According to r2SCAN, LiLa$_2$FeO$_6$ (R$\bar{3}$, rhombohedral) (biaxially strained by +2.4% in the (0001) plane) has a unit-cell edge length a of 5.581 angstrom, a c lattice constant of 12.89 angstrom, a theoretical density of 6.253 g/cm3, a ⟨d$_{NN}$⟩ of 2.000 angstrom, a shortest O–neighbor distance in the first coordination shell of 1.859 angstrom and a maximum distance from O to its first-shell neighbors of 2.073 angstrom.
According to PET-MAD-S 1.6 (machine-learned potential), rutile-type WO$_2$ has a mean atomic volume of 11 Å3/atom. Measurements on WO2 (P21/c) find a volume of 11.09 Å³/atom (diffraction).